CuAsSe (Pbcn): calculated and measured properties

Density
- calculated, r2SCAN+rVV10: 5.71 g/cm³
- calculated, r2SCAN: 5.62 g/cm³
- experiment: 5.5 g/cm³ (single crystal, measured density)

Volume
- calculated, r2SCAN: 21.4 Å³/atom
- calculated, r2SCAN+rVV10: 21.08 Å³/atom
- calculated, PET-OMat-S (machine-learned potential): 22.02 Å³/atom
- calculated, PBEsol: 20.96 Å³/atom
- experiment: 21.29 Å³/atom (diffraction)